DFT results

## half-Heusler PtSbY
HSE results
calculated largest Eg near the Fermi energy: 0.659 eV
calculated energy gap between occupied and unoccupied states: 0.659 eV
expt.: band gap 0.16 eV (high-temperature resistivity)

## BiSb3SeTe5 in Cm
PET-OMat-S (machine-learned potential) results
heat of formation: -0.17 eV per atom

## AuHf2 in I4/mmm, tetragonal, Nb_Hf defect, 5.56% Nb
GGA-PBE results
cell parameter a: 3.247 angstrom
c lattice constant: 11.68 angstrom
mean distance between the dopant and its 12 nearest neighbours: 3.089 angstrom
volume change per atom: -0.570 %

## (010)-oriented Cd2O4Sn surface in Pbam, orthorhombic, 10.0 Å film
GGA-PBEsol results
E_vac − E_VBM: 5.97 eV

## Al3In3N8Sc2 in Cmm2, orthorhombic, In_Sc^0 defect (site 1 of 2), 32-atom cell, from the pure elements
GGA-PBE results
E_f: 3.35 eV

## NbO10Ta3 in Pm, monoclinic
DFT-LDA results
remark: doubtful: it includes the strain energy of another functional's geometry
heat of formation: -3.02 eV per atom

## HfO8Ti2V in Cmmm, orthorhombic
GGA-PBEsol results
maximum local spin moment: 0.863 Bohr magnetons

## (11-20)-oriented C2MoTi surface in P-6m2, hexagonal, 7.1 Å film
GGA-PBEsol results
density of states within about 0.2 eV of the Fermi energy: 0.543 states/eV per atom

## (010)-oriented PdPtSi2 surface in P21/m, monoclinic, 3.6 Å film
GGA-PBEsol results
E_surf: 1.44 J/m2

## YSc2In2N5 in R-3m
GGA-PBE results
cell parameter a: 3.331 angstrom
c lattice constant: 39.83 angstrom

## C3GeSn4 in P-43m, cubic
SevenNet-l3i5 (machine-learned potential) results
heat of formation: 0.71 eV per atom

## (100)-oriented C4CoSc3 surface in Immm, orthorhombic, 3.4 Å film
DFT-LDA results
remark: doubtful: it includes the strain energy of another functional's geometry
E_surf: 2.21 J/m2

## (100)-oriented ε-Cu3Sn surface in Pmmn, orthorhombic, 6.4 Å film
GGA-PBEsol results
work function Φ: 4.69 eV

## InN2Sc in P3m1, trigonal, Cd_Sc defect, under -1% of biaxial strain in the (0001) plane, 1 in 9
DFT-LDA results
total spin magnetic moment of the cell: 0.999 Bohr magnetons
maximum local spin moment: 0.338 Bohr magnetons

## CdTe, Cu_Cd defect, 1 in 16
GGA-PBEsol results
cell parameter a: 6.439 angstrom
mean distance between the dopant and its 4 nearest neighbours: 2.559 angstrom
volume change per atom: -2.282 %

## CuS2 in Pa-3, cubic
GGA-PBEsol results
density of states within about 0.4 eV of the Fermi energy: 0.507 states/eV per atom